{"formula": "Ba3SiS4O", "sg": "R3m", "case": "at 1 GPa", "xc": "PBEsol+SOC", "cell volume per atom [Å^3/atom]": 26.4}
{"formula": "cubic BaSnO3", "sg": "Pm-3m", "case": "at 2 GPa", "xc": "DFT (r2SCAN)", "cell volume per atom [Å^3/atom]": 14.0, "lab value": "BaSnO3 (Pm-3m) at ambient pressure: volume 13.87 Å³/atom (diffraction)"}
{"formula": "WCu3", "sg": "Fm-3m", "case": "-1.2% biaxial strain in the (001) plane", "xc": "r²SCAN-L", "cell volume per atom [Å^3/atom]": 12.8}
{"formula": "Cr2SSe2", "sg": "R-3m", "xc": "rev-vdW-DF2", "cell volume per atom [Å^3/atom]": 18.8}
{"formula": "CuZn2AlTe4", "sg": "C2", "xc": "DFT-PBEsol", "cell volume per atom [Å^3/atom]": 27.3}
{"formula": "K2Ba2SbBi", "sg": "P4mm", "xc": "BLYP", "cell volume per atom [Å^3/atom]": 54.5}
{"formula": "cesium nickel bromide (CsNiBr3)", "sg": "P63/mmc", "xc": "DFT (r2SCAN)", "cell volume per atom [Å^3/atom]": 31.1, "lab value": "volume 29.66 Å³/atom (100 K, diffraction)"}
{"formula": "FeSbP", "sg": "Pmn21", "xc": "DFT (r2SCAN)", "cell volume per atom [Å^3/atom]": 16.1}